Computed values

Crystal	Space group	System	Method	Calculated electronic band gap [eV]	measured
Si4CSn3	#25	-	DFT (PBEsol)	0.00	-
sodium ferrite (NaFeO2)	#166	-	DFT (r2SCAN)	0.24	-
cubic SZO	-	-	hybrid DFT (HSE06)	4.82	-
ordered PtGe0.5Si0.5	#31	(100) face, 7.3 Å thick film	DFT (PBEsol)	0.00	-
ordered GaTe0.5Se0.5	#160	nanosheet, 2 monolayers	HSE06@PBE	1.58	GaTe0.5Se0.5 (alloy, monoclinic, C2/m): band gap 1.8 eV (nanostructure, photoluminescence)
InAlAsSb	#160	(11-20) face, 4.4 Å thick film	DFT (PBE)	1.50	-
ordered GaAs0.5P0.5	#8	(010) face, 5.9 Å thick film	HSE06@PBE	1.57	bulk GaAs0.5P0.5 (alloy, F-43m): band gap 2.0 eV (300 K)
ordered Cd0.5Zn0.5S	#156	(11-20) face, 5.9 Å thick film	DFT (PBEsol)	2.28	-